Tb4N2Se3 (C2/m): calculated and measured properties

Volume
- calculated, r2SCAN: 23.15 Å³/atom
- calculated, r2SCAN+rVV10: 22.89 Å³/atom
- calculated, PBE: 23.47 Å³/atom
- lab: 23.02 Å³/atom (diffraction)